GGA-PBEsol run on PtPdSi (Amm2), +1.6% biaxial strain in the (001) plane, other dimensions held finished: nearest-neighbor distance averaged over all atoms = 2.454 Å, min. Pd–1NN distance = 2.400 Å, longest center-to-vertex distance in the Pd coordination polyhedron = 2.882 Å
PET-OMAD-S (machine-learned potential) run on cubic tungstia, (110) plane strained biaxially by -2% finished: average volume per atom = 13 Å³ per atom; vs observed: unstrained WO3 (P21/c): volume 13.24 Å³/atom (diffraction)
GGA-PBE run on LaBi2O4Br (No. 123) finished: calculated lowest direct bandgap = 1.711 eV
GGA-PBEsol run on GeSb2SeTe3, 2D sheet finished: calculated lowest direct bandgap = 0.763 eV
GGA-PBE run on ZrSnSe4 (No. 115), under 2 GPa finished: average volume per atom = 25 Å³ per atom
GGA-PBE run on zinc-blende gallium mononitride (No. 216) finished: one-third of the trace of the high-frequency dielectric tensor = 6.134; vs observed: electronic permittivity 5.35 (zinc blende, single crystal, 300 K)
GGA-PBE run on YSc3In3N7 (No. 107), shear strain of +3.6% between the [110] and [001] directions finished: nearest-neighbor distance averaged over all atoms = 2.273 Å, min. In–1NN distance = 2.313 Å, longest center-to-vertex distance in the In coordination polyhedron = 2.367 Å
PBE0@PBE run on orthorhombic zinc germanium dinitride finished: calculated E_gap = 3.6 eV; vs observed: band gap 3.4 eV (direct)
GGA-PBEsol run on ordered Ba0.5Sr0.5HfO3 (No. 225) finished: average volume per atom = 14 Å³ per atom
GGA-PBEsol run on Ruddlesden–Popper Ba3Zr2O7 (remark: doubtful: it includes the strain energy of another functional's geometry) finished: formation energy per atom = -3.3 eV per atom
GLLB-SC run on ZrSi2O6 (No. 21), constrained to the GeSi2O6 lattice finished: electron effective mass = 0.81 mₑ
r2SCAN+D3(BJ) run on NbMoReWS8 (No. 25), (010) plane strained biaxially by +2% finished: longest center-to-vertex distance in the W coordination polyhedron = 2.426 Å, lattice strain Δd/d0 of the (010) planes = -0.223 %